Compound	Symmetry	System	Theory	Remark	Result	experimental value
trigonal AsBaPZn₂	P3m1	-	HSE06@PBE	-	computed smallest direct gap 1.243 eV	-
AgBP₂S₆	-	two-dimensional structure, +1.5% equibiaxial in-plane strain	PBEsol+D3	doubtful: it relaxed to a cell whose proportions differ from the given one's by over 8%	ionization potential (IP) 5.5 eV	-
trigonal Cd₃SeTe₂	P3m1	-	PET-OMAD-S (machine-learned potential)	-	elastic tensor component C44 12.16 GPa; ν_VRH 0.353; longitudinal acoustic velocity (polycrystalline average) 3.284 km s⁻¹; transverse acoustic velocity v_T in polycrystalline form 1.566 km s⁻¹; Debye characteristic temperature from elastic data 164.9 K	-
hexagonal ClFPb	P6₃/mmc	+1% [0001] uniaxial strain, lateral dimensions fixed	PBEsol	doubtful	m_e* 0.58 m_0	-
monoclinic ordered Ge₀.₅Si₀.₅O₂	P2₁/c	+1% strain applied along the [100] axis	PBE	-	E(ε) − E(0) 0.841 meV per atom; uniaxial stress (tension positive) 3.070 GPa	-
GdCo2Ga9	P6/mmm	-	PBE+U	-	average volume per atom 17 Å3/atom	-
orthorhombic GeNbSiTi	Pmmm	-	PET-MAD-S 1.6 (machine-learned potential)	-	average volume per atom 16 Å3/atom	-
CuTa	Cmcm	-	EAM (force field)	doubtful: it relaxed to a cell whose proportions differ from the given one's by over 8%	lowest optical-branch frequency at the BZ center (negative for an imaginary mode) 68.62 1/cm	-
rhombohedral scandium oxide Sc₂O₃	R3̄c	-3% strain applied along the [11̄00] axis	HSE03	-	computed smallest direct gap 5.928 eV	unstrained Sc2O3 (Ia-3): optical gap = 5.65 eV (polycrystal, Tauc analysis of the UV absorption edge)
rhombohedral molybdenum manganese germanide MoMn₃Ge₄	R3	-	WC	-	net magnetization 0.7 Bohr magnetons per atom	-
orthorhombic FeHO₂	Pmn2₁	under biaxial strain of +0.8% in the (001) plane	SevenNet-l3i5 (machine-learned potential)	-	average volume per atom 9 Å3/atom	unstrained FeHO2 (Cmc21): volume = 9.32 Å³/atom (diffraction)
orthorhombic vanadium niobium oxide VNbO₄	Cmmm	-	MACE-MPA-0 (machine-learned potential)	-	average volume per atom 12 Å3/atom	-
orthorhombic ordered Ta₀.₂₅Nb₀.₇₅O₂	Pmmm	-	r2SCAN	-	unit-cell edge length a 2.898 Å; lattice constant b 6.981 Å; c-axis length 6.992 Å; ρ_calc 6.899 g/cm3; avg. NN distance r_NN 2.008 Å; shortest Ta–neighbor distance in the first coordination shell 1.988 Å	-
tetragonal ruthenium silicide RuSi₂	I4/mmm	with the lattice vectors of RuAl₂	PBE	-	computed bandgap 0.0 eV	-
trigonal hafnium titanium vanadium nitride HfTiVN₃	P3m1	-	TPSS	-	computed bandgap 0.0 eV	-
w-BN	P6₃mc	-2% strain applied along the [112̄0] axis	non-SCC DFTB (tight binding)	-	computed bandgap 8.7 eV	unstrained BN (phase not stated): band gap = 5.9 eV (298 K)
rhombohedral barium zinc fluoride BaZnF₄	R3̄m	-	PBEsol	-	average volume per atom 15 Å3/atom	BaZnF4 (Cmc21): volume = 14.79 Å³/atom (50 K, diffraction)
monoclinic cadmium gold phosphide CdAuP₃	C2/m	under biaxial strain of -3% in the (010) plane, other dimensions fixed	PBE+D3(BJ)	doubtful: it includes the strain energy of another functional's geometry	E(ε) − E(0) 19.99 meV per atom	-
trigonal Cd₂ClP	P3m1	-	PET-MAD-S 1.6 (machine-learned potential)	without LO-TO splitting	highest Γ-point phonon frequency 311 1/cm	-
willemite-II N₄Si₃	-	under biaxial strain of +2.4% in the (111) plane, other dimensions fixed	GFN1-xTB (tight binding)	doubtful	directionally averaged hole effective mass (harmonic mean) 2.447 m_0	-
rhombohedral lithium vanadium niobium oxide Li₂VNbO₆	R3̄	with the lattice vectors of Li₂TaNbO₆	PET-OMAD-S (machine-learned potential)	doubtful: a control may not isolate what it is meant to, or may not be quite as described; without LO-TO splitting	highest Γ-point phonon frequency 807 1/cm	-
rhombohedral Ge₇Si₄Sn₃	R3m	ordered R3m structure with 43% unlike-atom pairs	MACE-MPA-0 (machine-learned potential)	-	formation energy per atom 0.1 eV per atom	-
hexagonal Ag-Zn compound AgZn₃	P6̄m2	under biaxial strain of +3.6% in the (0001) plane	LDA (VWN)	doubtful	average DOS within approximately ±0.2 eV of the Fermi level 0.257 states/eV per atom; average Fermi velocity 10.59 10⁵ m/s	-
monoclinic Ge₂HfSi₂Zr	C2	-	MACE-MPA-0 (machine-learned potential)	-	compression modulus 127 GPa	-